Compound	Symmetry	Method	ion-clamped dielectric constant (r²SCAN)	measured
AlPO4	P21	r2SCAN	2.35	AlPO4 (P3221): electronic permittivity 2.35 (along c, optical value quoted from Weber's handbook)